Computed values

1T-tin diselenide [P-3m1, trigonal], (10-10)-plane biaxial strain: +1.5%
functional: LDA
directional harmonic mean hole mass ⟨1/m_h*⟩⁻¹: 0.428 m₀

AgAl [P6/mmm, hexagonal], in the AgIn lattice
functional: r2SCAN
reflectivity at 589 nm: 79.97 %
refractive index n (λ = 589 nm): 1.607
extinction coefficient at 589 nm: 5.029
refractive index n (λ = 193 nm): 0.676
extinction coefficient at 193 nm: 1.363

LaCmBr3Cl3 [P-6, hexagonal], under uniaxial strain of -3% in the [11-20] direction
functional: PBEsol
cell length c: 4.356 Å
ρ_calc: 5.726 g/cm3
average distance from each atom to its closest neighbor: 2.924 Å
shortest La nearest-neighbour distance: 2.897 Å
distance from lanthanum to the furthest atom in its first coordination sphere: 3.076 Å
average Poisson strain: 0.808 %

Ag2CaSiS4 [Pmn21, orthorhombic], (001)-plane biaxial strain: +1.5%
functional: PBEsol
photon energy at which the absorption coefficient reaches 10 μm⁻¹: 3.015 eV
reflectivity at 589 nm: 23.24 %
refractive index n (λ = 589 nm): 2.861
extinction coefficient at 589 nm: 0.016
refractive index n (λ = 193 nm): 1.989
extinction coefficient at 193 nm: 1.465

NaVF3 [Imma, orthorhombic]
functional: HSEsol
highest spin magnetic moment among all atomic sites: 2.710 μ_B

PtPd2Cu [P4/mmm, tetragonal]
functional: RPA@r²SCAN
E_form: -0.10 eV atom⁻¹

Ta4RuCo7 [P2/m, monoclinic]
functional: r2SCAN
remark: doubtful: it includes the strain energy of another functional's geometry
E_form: -0.10 eV atom⁻¹

SrBiO3 [P21/c], +0.75% shear strain between [100] and [010]
functional: HSE06
theoretical band gap: 1.36 eV

LiH3N3C3Se3Cl [R3m, rhombohedral], P = 4 GPa
functional: HSE06+D3
theoretical minimum vertical band gap: 2.120 eV

FeV2Si2 [P4/mbm, tetragonal]
functional: r2SCAN
E_form: -0.39 eV atom⁻¹

zinc metasilicate (ZnSiO3) [R3c, rhombohedral]
functional: rigid-ion Morse (force field)
elastic stiffness c44: 50.51 GPa
Poisson's ratio (Hill): 0.326
polycrystalline longitudinal elastic wave velocity v_l: 7.386 km s⁻¹
isotropic aggregate V_S: 3.756 km s⁻¹
θ_D^el: 605.8 K

YAG (Y3Al5O12) [Ia-3d]
functional: r2SCAN
remark: without LO-TO splitting
top zone-centre optical mode: 867 cm-1
measured: highest zone-centre phonon 857 cm⁻¹ (garnet, powder, 300 K, Raman spectroscopy)

Ti2PtAl3 [P63/mmc, hexagonal]
functional: GAM
theoretical band gap: 0.00 eV

CsCl-type PdAl, in the PdGa lattice
functional: PBEsol
elastic stiffness c44: 82.26 GPa
Poisson's ratio (Hill): 0.351
polycrystalline longitudinal elastic wave velocity v_l: 5.404 km s⁻¹
isotropic aggregate V_S: 2.586 km s⁻¹
θ_D^el: 356.2 K

K2NiF4-type calcium orthogermanate [I4/mmm, tetragonal]
functional: LC-ωPBE
theoretical minimum vertical band gap: 11.28 eV

Fe2O [P-3m1]
functional: LDA+U
magnetic moment per atom: 2.34 μB/atom

MgAg2GeSe4 [Aem2, orthorhombic]
functional: r2SCAN
relative energy vs. I-42m ordering: 75.01 meV per atom

Ta4ReTe10 [Cm], -1% biaxial strain in the (001) plane
functional: r²SCAN+rVV10
theoretical band gap: 0.00 eV

MgSn2Se3 [C2/c, monoclinic]
functional: r2SCAN
E_form: -0.71 eV atom⁻¹

C5P4 [R3c]
functional: PET-MAD-S 1.6+D3(BJ) (machine-learned potential)
elastic stiffness c44: 3.83 GPa
Poisson's ratio (Hill): 0.167

MoCo2NiSi5 [Cm, monoclinic]
functional: BEEF-vdW
DOS near E_F (about ±0.2 eV): 0.155 states/eV per atom

MnFeCo2Pb2 [Pmc21, orthorhombic]
functional: PBEsol+DMFT
highest long-lived on-site d-electron moment in the paramagnetic (PM) phase: 3.442 μ_B
largest instantaneous d-electron local moment: 3.603 μ_B

MgSbAlTe4 [I-4, tetragonal]
functional: mTASK
m_e*: 0.52 m₀

LaPbBi2 [P4/mmm]
functional: PET-OMat-S (machine-learned potential)
min. optical phonon freq. at Γ (imag. as negative): 61.16 cm-1